Simulation summary

Crystal & Space group & Functional & Cell volume per atom [A^3/atom] & experiment \\
\hline
zinc beryllium selenide ZnBe3Se4 & P-43m, No. 215 & DFT-r2SCAN & 18.5 & - \\
BaFe2CmO5 & P4/mmm, No. 123 & r²SCAN+U & 13.2 & - \\
Mg-Cu-Be compound MgCu2Be3 & R3m, No. 160 & DFT-r2SCAN & 10.7 & - \\
lanthanum silver hydride La2AgH2 & I4/mmm, No. 139 & r²SCAN+D3 & 19.9 & - \\
K2TcOF4 & P4/mmm, No. 123 & DFT-HSE06 & 17.6 & - \\
Cs2AgNbSe4 & Fddd & r²SCAN+rVV10 & 34.2 & volume = 34.89 Å³/atom (diffraction) \\
CeOs2B2C & I4/mmm & DFT-r2SCAN & 12.8 & - \\
thallium cadmium fluoride Tl2CdF4 & C2/m, No. 12 & DFT-r2SCAN & 18.9 & - \\
CuB2AsS2 & I-4m2, No. 119 & DFT-r2SCAN & 14.1 & - \\
lanthanum nickel germanide LaNi2Ge & P6_3/mmc, No. 194 & DFT-r2SCAN & 18.1 & - \\
lithium manganese telluride Li2Mn3Te4 & I-42m, No. 121 & DFT-HSE06 & 30.0 & - \\
copper magnesium nickel oxide CuMgNi3O5 & C2/m, No. 12 & DFT-r2SCAN & 9.2 & - \\
PbFCl-type CaHCl & P4/nmm & r²SCAN+rVV10 & 16.4 & volume = 16.96 Å³/atom (diffraction) \\
BaIrGe3 & I4mm & DFT-r2SCAN & 21.3 & - \\
Ti9Mo3Si4B2 & P-62m & DFT-r2SCAN & 14.3 & - \\
LiNiScAsO6 & R3, No. 146 & r²SCAN+U & 9.8 & - \\
potassium manganese fluoride KMn2F6 & C2, No. 5 & DFT-r2SCAN & 14.8 & - \\
Rb2CuFe(CN)6 & I4/mmm, No. 139 & DFT-r2SCAN & 17.1 & Rb2CuFe(CN)6 (Fm-3m): volume = 15.53 Å³/atom (diffraction) \\
Li2Mn2PN & P4mm & r²SCAN+rVV10 & 12.9 & - \\
U3O5F2 & C2/m, No. 12 & DFT-r2SCAN & 13.2 & - \\
potassium sodium gallium phosphide K2NaGaP2 & Ibam, No. 72 & rev-vdW-DF2 & 25.2 & volume = 25.56 Å³/atom (diffraction) \\
SrRuSnF & P4/nmm & DFT-r2SCAN & 20.9 & - \\
yttrium copper gold sulfide YCu4AuS4 & C2/c, No. 15 & DFT-PBE & 18.7 & - \\
cesium platinum oxide Cs2Pt3O4 & Fmmm, No. 69 & DFT-HSE06 & 21.1 & - \\
barium strontium tin selenide BaSr2SnSe4 & R-3m, No. 166 & r²SCAN+rVV10 & 31.1 & - \\
Mg2SiS4 & Fd-3m, No. 227 & DFT-r2SCAN & 18.8 & - \\
lutetium bismuth oxide LuBiO3 & R3c, No. 161 & r²SCAN+rVV10 & 14.9 & - \\
KCuGaF6 & P-421m & DFT-r2SCAN & 13.6 & KCuGaF6 (P21/c): volume = 13.52 Å³/atom (diffraction) \\
vacancy-ordered double perovskite rubidium hexachlorohafnate & Fm-3m, No. 225 & r²SCAN+rVV10 & 28.0 & - \\
La-Ni-Zn compound La2NiZn5 & Amm2, No. 38 & DFT-PBE & 19.6 & - \\
Tl2Cd3PoTe3 & P-3m1, No. 164 & r²SCAN+rVV10 & 34.6 & - \\
calcium cobalt aluminum oxide Ca2CoAlO5 & C2, No. 5 & r²SCAN+U & 11.7 & - \\